| formula | space group | functional | result | experiment |
|---|---|---|---|---|
| ZrPtGe | F-43m | DFT-r2SCAN | volume per atom 19.6 Å^3/atom | ZrPtGe (Pnma): volume = 16.91 Å³/atom (295 K, diffraction) |
| AgBiNi2O5 | Pmc2_1 | DFT-r2SCAN | maximum atomic magnetic moment μ_max 1.08 μB; magnetization 0.28 T; absolute value of the spin polarization at EF 25 %; energetic preference for ferromagnetism over the lowest-lying alternative ordering 9.7 meV per magnetic atom | - |